compound & symmetry & case & method & remark & result & observed \\
\hline
anatase (TiO2) & - & niobium dopant on a titanium site, 25% Nb-doped, under -1% (001) epitaxial strain & PBE0 & doubtful: the moment doesn't fit the electron count, so bands are partly filled on this k-mesh & theoretical largest energy gap near the Fermi level 3.396 eV; theoretical electronic gap between occupied and empty levels 0.000 eV; cell spin magnetic moment 0.630 Bohr magnetons; maximum local spin moment 0.238 Bohr magnetons & undoped TiO2 (anatase, I41/amd): band gap 3.3 eV (298 K, stated as direct) \\
Zr2TiGeO8 & C2/m & neutral germanium-on-zirconium antisite defect, 36-atom host supercell & hybrid DFT (HSE06) & - & theoretical largest energy gap near the Fermi level 3.307 eV; theoretical electronic gap between occupied and empty levels 3.307 eV & - \\
scheelite-type BaWO4 & I41/a & Gd substituting for Ba, 1 in 4 & HISS & - & theoretical largest energy gap near the Fermi level 4.382 eV; theoretical electronic gap between occupied and empty levels 0.989 eV; cell spin magnetic moment 6 Bohr magnetons; maximum local spin moment 6.954 Bohr magnetons & - \\
H4Pb2CuO4Cl2 & P4mm & bromine dopant on a chlorine site (1-fold site), 1 of 4 replaced & hybrid DFT (HSE06) & - & theoretical largest energy gap near the Fermi level 3.202 eV; theoretical electronic gap between occupied and empty levels 3.202 eV; cell spin magnetic moment 2 Bohr magnetons; maximum local spin moment 0.743 Bohr magnetons & - \\
stannite Cu2CdSnSe4 & I-42m & - & PBE0 & doubtful & theoretical largest energy gap near the Fermi level 1.308 eV & band gap 0.96 eV \\
wurtzstannite Cu2ZnGeS4 & - & silver dopant on a copper site, 1 of 8 replaced & DD-RSH-CAM & - & theoretical largest energy gap near the Fermi level 2.231 eV; theoretical electronic gap between occupied and empty levels 2.231 eV & undoped Cu2ZnGeS4 (orthorhombic, Pmn21): band gap 2.0 eV \\
hexagonal GeSb4Te7 & P-3m1 & - & hybrid DFT (HSE06) & - & theoretical largest energy gap near the Fermi level 0.470 eV; theoretical electronic gap between occupied and empty levels 0.470 eV & GeSb4Te7 (amorphous): optical gap 0.5 eV (film, optical transmission) \\
MgHfN2 & R-3m & - & hybrid DFT (HSE06) & - & theoretical largest energy gap near the Fermi level 2.241 eV; theoretical electronic gap between occupied and empty levels 2.241 eV & - \\
Sr2HfSnO6 & I4/m & - & DFT (LDA) & - & theoretical largest energy gap near the Fermi level 4.058 eV; theoretical electronic gap between occupied and empty levels 4.058 eV & - \\
Pb3Sn3SSe5 & P3m1 & neutral interstitial sulfur, 36-atom host supercell & hybrid DFT (HSE06) & - & theoretical largest energy gap near the Fermi level 0.723 eV; theoretical electronic gap between occupied and empty levels 0.723 eV & - \\
Pt3NiO8 & - & freestanding sheet & BEEF-vdW & - & theoretical largest energy gap near the Fermi level 0.821 eV; theoretical electronic gap between occupied and empty levels 0.821 eV & - \\
LaVO4 & P21/c & sulfur dopant on an oxygen site (site 2 of 4), 1 of 16 replaced & OFR2 & - & theoretical largest energy gap near the Fermi level 2.891 eV; theoretical electronic gap between occupied and empty levels 2.891 eV & LaVO4 (P21/c): optical gap 3.4 eV (roughly, from a Tauc plot that assumes an indirect gap, at room temperature, by diffuse reflectance, on a polycrystal) \\
NiCN2 & Cmcm & - & HSE12s & doubtful & theoretical largest energy gap near the Fermi level 3.959 eV; theoretical electronic gap between occupied and empty levels 3.959 eV & - \\
o-HfO2 & Pca21 & - & AK13 & - & theoretical largest energy gap near the Fermi level 5.215 eV; theoretical electronic gap between occupied and empty levels 5.215 eV & HfO2 (amorphous): band gap 5.7 eV (electron energy loss spectroscopy) \\
KTaO3 & Cmmm & neutral oxygen vacancy (site 2 of 3), 40-atom host supercell & M05-2X & doubtful: the moment doesn't fit the electron count, so bands are partly filled on this k-mesh & theoretical largest energy gap near the Fermi level 3.376 eV; theoretical electronic gap between occupied and empty levels 0.000 eV; cell spin magnetic moment 1 Bohr magnetons; maximum local spin moment 0.124 Bohr magnetons & undoped KTaO3 (Pm-3m): band gap 3.4 eV \\
SnS2 & I41/amd & ruthenium dopant on a tin site, 1 of 8 replaced & hybrid DFT (HSE06) & doubtful: the cell isn't fully relaxed & theoretical largest energy gap near the Fermi level 0.850 eV; theoretical electronic gap between occupied and empty levels 0.850 eV; cell spin magnetic moment 2 Bohr magnetons; maximum local spin moment 1.413 Bohr magnetons & undoped SnS2 (P-3m1): band gap 2.14 eV (300 K, optical absorption) \\
LaZnF5 & C2/c & neutral interstitial zinc, 28-atom host supercell & DD-r2SCANH & - & theoretical largest energy gap near the Fermi level 6.745 eV; theoretical electronic gap between occupied and empty levels 6.745 eV & - \\
Rb2PdSe2 & Immm & - & hybrid DFT (HSE06) & - & theoretical largest energy gap near the Fermi level 1.815 eV; theoretical electronic gap between occupied and empty levels 1.815 eV & - \\
AgAlSnTe4 & I-4 & zinc dopant on an aluminum site, 1 of 5 replaced & DFT-PBEsol & - & theoretical largest energy gap near the Fermi level 0.257 eV; theoretical electronic gap between occupied and empty levels 0.000 eV & - \\
CsCuZnSe2 & Cmme & neutral selenium-on-copper antisite defect, 30-atom host supercell & r2SCANh & doubtful: a hybrid seldom loses a moment, so this one has probably kept a false state from its start & theoretical largest energy gap near the Fermi level 2.477 eV; theoretical electronic gap between occupied and empty levels 0.000 eV; cell spin magnetic moment 0.000 Bohr magnetons; maximum local spin moment 0.000 Bohr magnetons & - \\
Ca4BiTe2I & I4/mmm & - & DD-RSH-CAM & - & theoretical largest energy gap near the Fermi level 1.974 eV; theoretical electronic gap between occupied and empty levels 1.974 eV & - \\
Si2C3 & Cm & neutral C vacancy (site 3 of 6), 50-atom cell & hybrid DFT (HSE06) & - & theoretical largest energy gap near the Fermi level 0.607 eV; theoretical electronic gap between occupied and empty levels 0.607 eV & - \\
In2GaAl3Sb6 & Pmm2 & neutral indium vacancy, 48-atom host supercell & DFT-PBEsol & - & theoretical largest energy gap near the Fermi level 0.298 eV; theoretical electronic gap between occupied and empty levels 0.000 eV & - \\
MgCu2SiSe4 & I-42m & - & hybrid DFT (HSE06) & - & theoretical largest energy gap near the Fermi level 2.031 eV; theoretical electronic gap between occupied and empty levels 2.031 eV & - \\
alpha-B & - & - & SCAN & - & theoretical largest energy gap near the Fermi level 1.679 eV; theoretical electronic gap between occupied and empty levels 1.679 eV & B (β-rhombohedral, R-3m): band gap 1.45 eV (indirect interband, 10B enriched, extrapolated to 0 K) \\
AgGaTe2 & I-42d & - & BEEF-vdW & - & theoretical largest energy gap near the Fermi level 0.375 eV; theoretical electronic gap between occupied and empty levels 0.375 eV & band gap 1.15 eV \\
zircon ScVO4 & - & - & HSE12 & - & theoretical largest energy gap near the Fermi level 4.651 eV; theoretical electronic gap between occupied and empty levels 4.651 eV & optical gap 3.49 eV (77 K, lowest band of the luminescence excitation spectrum) \\
CaSn2Se3 & C2/m & - & hybrid DFT (HSE06) & - & theoretical largest energy gap near the Fermi level 0.807 eV; theoretical electronic gap between occupied and empty levels 0.807 eV & - \\
AtCl3 & Cmc21 & - & r2SCAN+D3(BJ) & - & theoretical largest energy gap near the Fermi level 1.574 eV; theoretical electronic gap between occupied and empty levels 1.574 eV & - \\
CdZnSSe & Pmm2 & - & hybrid DFT (HSE06) & - & theoretical largest energy gap near the Fermi level 2.034 eV; theoretical electronic gap between occupied and empty levels 2.034 eV & Cd0.5Zn0.5S0.5Se0.5 (wurtzite, P63mc): band gap 2.45 eV (film, 300 K, optical transmission) \\
ordered Mg0.125Zn0.875O & I-4m2 & copper dopant on a zinc site (site 2 of 2), 1 of 14 replaced & hybrid DFT (HSE06) & - & theoretical largest energy gap near the Fermi level 2.404 eV; theoretical electronic gap between occupied and empty levels 2.404 eV; cell spin magnetic moment 1 Bohr magnetons; maximum local spin moment 0.784 Bohr magnetons & - \\
ordered Hf0.5Ti0.5GeO4 & Pmmm & sulfur dopant on an oxygen site (next to 1 Ge and 2 Ti), with 6.25% sulfur & DFT-PBEsol & - & theoretical largest energy gap near the Fermi level 0.710 eV; theoretical electronic gap between occupied and empty levels 0.710 eV & - \\